Simulation summary

Q: What does GW (G₀W₀@r2SCAN) give for Cl on the Br site (ClBr) in Tl5Te2Br [I4/mcm] (1 of 4 replaced)?
A: The computed widest gap near the Fermi level is 0.479 eV and the computed gap between filled and empty levels is 0.479 eV.

Q: What does r2SCAN+D4 give for Bi on the Si site (BiSi) (site 1 of 2) in two-layer pseudowollastonite (calcium metasilicate) (1 of 6 replaced)?
A: The computed widest gap near the Fermi level is 2.050 eV and the computed gap between filled and empty levels is 1.392 eV.

Q: What does PBEsol give for neutral Si on the Mn site (SiMn) (site 2 of 2) in MnNa2SiSe4 [P-4] (32-atom supercell)?
A: The computed widest gap near the Fermi level is 0.468 eV and the computed gap between filled and empty levels is 0.468 eV.

Q: What does r2SCAN+D3(BJ) give for a neutral Al interstitial in In3Al5P8 [R3m] (48-atom cell)?
A: The computed widest gap near the Fermi level is 0.690 eV and the computed gap between filled and empty levels is 0.000 eV.

Q: What does HSE06 give for Pd substituting for Ti in β-Al2TiO5 [Cmcm] (1 in 6)?
A: The computed widest gap near the Fermi level is 3.161 eV and the computed gap between filled and empty levels is 3.161 eV.

Q: What does LDA give for Ge on the P site (GeP) (next to 4 N) in P4N6O [Pnnm] (1 of 16 replaced)?
A: The computed widest gap near the Fermi level is 4.253 eV and the computed gap between filled and empty levels is 0.000 eV.

Q: What does HSE06 give for Se on the Sb site (SeSb) in RhThSb [F-43m] (1 of 8 replaced)?
A: The computed widest gap near the Fermi level is 0.800 eV and the computed gap between filled and empty levels is 0.000 eV.

Q: What does DD-RSH-CAM give for Zn2SiO4 (zinc silicate) [R-3]?
A: The computed widest gap near the Fermi level is 7.250 eV and the computed gap between filled and empty levels is 7.250 eV.
Experimentally, Zn2SiO4 (R-3) has a band gap of 5.4 eV (willemite).

Task: estimate the HSE06@PBE result for N on the O site (NO) in ordered Ba0.5Sr0.5O [P-6m2] (1 of 18 replaced).
Answer: computed widest gap near the Fermi level 2.168 eV, computed gap between filled and empty levels 2.168 eV, net spin moment of the cell 1 μB and largest spin moment on one atom 0.263 μB

Q: What does EV93 give for Ca on the K site (CaK) (12-fold site) in K4Ru2OCl10 (potassium μ-oxo-bis(pentachlororuthenate(IV))) [I4/mmm] (25% Ca-doped)?
A: The computed widest gap near the Fermi level is 0.437 eV and the computed gap between filled and empty levels is 0.105 eV.

Task: estimate the PBE0 result for neutral Ga on the Li site (GaLi) (site 1 of 2) in ordered LiIn0.5Ga0.5Se2 [I-4] (40-atom supercell) (remark: doubtful).
Answer: computed widest gap near the Fermi level 2.036 eV

Task: estimate the HSE06 result for F on the O site (FO) (site 1 of 2) in NpNa5O6 [C2/m] (1 of 18 replaced) (remark: doubtful).
Answer: computed widest gap near the Fermi level 2.878 eV

Task: estimate the WC result for ferroelectric RDP.
Answer: computed widest gap near the Fermi level 5.533 eV and computed gap between filled and empty levels 5.533 eV

Task: estimate the HSE06 result for PbSr3Te4 [P4/mmm].
Answer: computed widest gap near the Fermi level 1.857 eV and computed gap between filled and empty levels 1.857 eV

Task: estimate the r2SCAN result for In2Al3P5 [I-4m2].
Answer: computed widest gap near the Fermi level 1.703 eV and computed gap between filled and empty levels 1.703 eV

Q: What does HSE06 give for Mo on the Ga site (MoGa) in Ga2S2Te [I41md] (1 of 16 replaced) (remark: doubtful: the run may have ended in a false, metastable or unconverged electronic or spin state)?
A: The computed widest gap near the Fermi level is 1.217 eV, the computed gap between filled and empty levels is 1.217 eV, the net spin moment of the cell is 1 μB and the largest spin moment on one atom is 0.693 μB.

Q: What does r2SCAN+rVV10 give for Sc2Br2Cl [C2/m]?
A: The computed widest gap near the Fermi level is 0.717 eV and the computed gap between filled and empty levels is 0.717 eV.

Q: What does LDA give for Br substituting for Te (site 1 of 3) in WMoSeTe3 [Pmm2] (1 in 12)?
A: The computed widest gap near the Fermi level is 0.357 eV and the computed gap between filled and empty levels is 0.000 eV.

Task: estimate the TPSS result for Ti3Si5C8 [Cm].
Answer: computed widest gap near the Fermi level 1.192 eV and computed gap between filled and empty levels 1.192 eV

Task: estimate the HISS result for As on the P site (AsP) (7-fold site) in WNa6P4 [P63mc] (1 of 16 replaced).
Answer: computed widest gap near the Fermi level 2.057 eV and computed gap between filled and empty levels 2.057 eV

Task: estimate the LDA result for a neutral vacancy on the K sublattice (VK) (5-fold site) in KAs [P212121] (32-atom supercell).
Answer: computed widest gap near the Fermi level 0.613 eV and computed gap between filled and empty levels 0.000 eV

Q: What does GW (G₀W₀@r2SCAN) give for Rh on the Ga site (RhGa) in Ga2Te5 (digallium pentatelluride) [I4/m] (1 of 8 replaced)?
A: The computed widest gap near the Fermi level is 1.094 eV and the computed gap between filled and empty levels is 1.094 eV.
Experiment gives Ga2Te5 (I4/m) a smallest direct gap of 1.36 eV (film, optical absorption corrected for scattering).

Q: What does HSEsol give for Al4Ga2InN7 [R3m]?
A: The computed widest gap near the Fermi level is 2.465 eV and the computed gap between filled and empty levels is 2.465 eV.

Q: What does HSE06 give for Ge on the As site (GeAs) in Na2KAsI6 [R3] (1 of 4 replaced)?
A: The computed widest gap near the Fermi level is 2.203 eV, the computed gap between filled and empty levels is 0.672 eV, the net spin moment of the cell is 1 μB and the largest spin moment on one atom is 0.176 μB.